Simulation summary

orthorhombic perovskite NaMgH$_{3}$ was studied in HSE, where its calculated least direct gap equals 4.54 eV.
Within r2SCAN+rVV10, BeNiF$_{6}$ (P1) is found to have a density of 3.72 g/cm³ and a cohesive energy of 4.09 eV/atom.
SrRh3B2 (P6/mmm) was studied in GGA-PBE, where its density equals 8.45 g/cm³, its energy above competing phases equals -3 meV/atom, its cohesive energy equals 5.76 eV/atom and its states at Fermi level equals 0.22 per eV per atom.
Within r2SCAN+rVV10, CaCuP (P6$_{3}$/mmc) is found to have a net magnetic moment of 0.00 μB/atom.
Within band alignment (HSE06, as a correction to r2SCAN+rVV10), the (001) tetragonal BiOI surface (against: InP) is found to have a barrier for electrons from InP by HSE06 of -0.47 eV, a barrier for holes from InP by HSE06 of 1.38 eV and a limiting barrier from InP by HSE06 of -0.47 eV.
Within r²SCAN, NaCN$_{2}$H (Pbcm) is found to have a volume of 11.6 Å³/atom. Experiment gives it a volume of 11.86 Å³/atom (diffraction).
Within r²SCAN, TaAsSeS (R-3m) is found to have a volume of 23.4 Å³/atom.
Within r²SCAN, Si: the Si(001) surface with 1 P and 1 H added, structure 26a364 is found to have an energy from the start of -1.65 eV.
Within r²SCAN, alpha-GdB$_{3}$O$_{6}$ is found to have a formation energy of -2.94 eV/atom.
Within r²SCAN, the (100) surface of Mg2CuSb2 (I-42d) (another cut) is found to have a surface energy of 0.72 J/m2.
Ba6Ta2O11 (Cm) was studied in r²SCAN, where its density equals 6.62 g/cm³ and its cohesive energy equals 6.23 eV/atom. In experiments on Ba6Ta2O11 (Fm-3m), the density is 6.906 g/cm³ (X-ray).
BaSc$_{3}$Sb (I4/mmm) was studied in r2SCAN+rVV10 (remark: the magnetic order is undecided), where its largest atomic moment equals 0.32 μB, its magnetisation equals 0.00 T, its size of the spin polarisation at Fermi level equals 0.0 % and its lead of parallel spins over the best other order equals -4 meV per magnetic atom.